Ti3CN2 (P21/m), -3% biaxial strain in the (001) plane, other dimensions held by GGA-PBE → mean distance to the nearest neighbour 2.084 Å, shortest distance from Ti to its first shell of neighbours 2.078 Å, longest distance from Ti to its first shell of neighbours 2.111 Å
Sr$_2$ZrSnO$_6$ (C2/m) by HSE06@PBE → calculated band gap 5.6 eV
CoPdPt$_2$Ni$_4$ (Pmmm) by EAM (force field) → volume 12 Å³ per atom
GeSiN$_2$O (Cc) by LDA (remark: doubtful) → hole mass (harmonic mean over directions) 4.778 m_e
Ba2InReO6 (Fm-3m) by vdW-DF-C09 → net magnetic moment 0.2 μB per atom
CsAu3Se2 (P-3m1) by GGA-PBEsol (remark: without LO-TO splitting) → highest zone-center phonon frequency 245 cm⁻¹
RbInS$_2$ (I4/mcm) by GGA-PBEsol → volume 27 Å³ per atom [experimental value: RbInS2 (C2/c): volume 29.33 Å³/atom (diffraction)]
B20 RuSi by LDA → Poisson's ratio (Hill average) 0.298, longitudinal speed of sound in a polycrystal 6.763 km/s, transverse speed of sound in a polycrystal 3.627 km/s, elastic Debye temperature 516.1 K